Computed values

ScGe₂SbTe₅ (space group P3m1)
functional: HSE06
calculated Eg (direct): 0.631 eV

β-tin silicon
functional: SCC-DFTB (tight binding)
polycrystalline longitudinal sound velocity: 9.562 km/s
speed of sound (shear waves, polycrystal): 5.426 km/s
elastic-constant Debye temperature TD: 704.4 K
experiment: Si (Fd-3m): transverse speed of sound 5.84 km/s (approximate, anisotropic); Si (diamond structure, Fd-3m): longitudinal speed of sound 8433 m/s; Si (phase not stated): Debye temperature 645 K (low temperature limit)

ordered W₀.₅Mo₀.₅S₂, freestanding sheet
functional: HSE06@PBE
E_vac − E_VBM: 6.0 eV

CaGa5 (space group F-43m), at 2 GPa
functional: WC
DOS(EF): 0.588 states/eV per atom

WAsI (space group P-6m2)
functional: rev-vdW-DF2
crystallographic density Dx: 9.961 g cm⁻³
avg. NN distance rNN: 2.689 Å
a: 3.389 Å
lattice parameter c: 12.93 Å
⟨d⟩ from the As site to its 3 NNs: 2.565 Å

rock-salt indium nitride, uniaxial strain ∥ [001]: +0.75%
functional: r2SCAN
E_strain: 0.405 meV atom⁻¹
uniaxial stress (tension positive): 1.512 GPa

TiCo (space group R3̄m)
functional: optB86b-vdW
volume: 13 Å³/atom

ZrGe₂O₆ (space group C222)
functional: SevenNet-0 (machine-learned potential)
volume: 20 Å³/atom

ordered In₀.₆₂₅Sc₀.₃₇₅N (space group P4̄)
functional: PBEsol
energy per atom referenced to the Cmm2 atomic arrangement: 2.509 meV atom⁻¹

SnPd (space group Pnma)
functional: r2SCAN
mean density of states in a window of roughly ±0.2 eV centred on EF: 0.236 states/eV per atom

Pt₇Si₄ (space group Imm2), +0.5% biaxial strain parallel to (100)
functional: PBEsol
longest Pt–neighbour distance in the first coordination sphere: 2.955 Å
(100) out-of-plane strain: -0.751 %

SnCd₂GeO₆ (space group R3), under 8 GPa pressure
functional: PBE
a: 5.413 Å
lattice parameter c: 13.25 Å
crystallographic density Dx: 7.586 g cm⁻³
avg. NN distance rNN: 1.980 Å
shortest center-to-vertex distance in the Sn coordination polyhedron: 2.060 Å
longest Sn–neighbour distance in the first coordination sphere: 2.062 Å

CdCu₂SiO₄ (space group P3̄m1)
functional: PBE
magnetic moment per atom: 0.1 Bohr magnetons per atom

γ-nickel, uniaxial strain ∥ [001]: +1.6%
functional: PBEsol
volume: 10 Å³/atom
experiment: unstrained Ni (Fm-3m): volume 10.94 Å³/atom (diffraction)

HfSiC2 (space group P3m1)
functional: HSE06
calculated Eg (direct): 1.646 eV

W₃Ti₂ (space group C2/m)
functional: PBEsol
⟨d⟩ from the Ti site to its 14 NNs: 2.914 Å